DFT results

Crystal & Space group & System & expt. & Method & Calculated electronic band gap [eV] \\
\hline
CoNiCu2 & P-6m2 & (11-20) surface, 3.7 Å film & - & HISS & 0.00 \\
orthorhombic ZnGaNO & Pmc21 & - & - & hybrid DFT (HSE06) & 2.67 \\
monoclinic Hf2TiS4Se2 & C2/m & ultrathin sheet, 2 layers & - & rev-vdW-DF2 & 0.22 \\
tetragonal NbPt2 & I4/mmm & (110) surface plane, 4.8 Å film & - & HISS & 0.00 \\
rhombohedral AgAlS2 & R-3m & - & AgAlS2 (I-42d): band gap = 3.13 eV (single crystal, room-temperature gap) & HSEsol & 2.53 \\
trigonal KRhSe2 & P-3m1 & (10-10) surface plane, 16.5 Å film & - & HISS+SOC & 1.69 \\
orthorhombic CsRbAs3 & Fmmm & - & - & HSE12 & 1.03 \\
orthorhombic Hf2TaNbGe2 & Immm & (001) surface plane, 14.7 Å film & - & N12 & 0.00 \\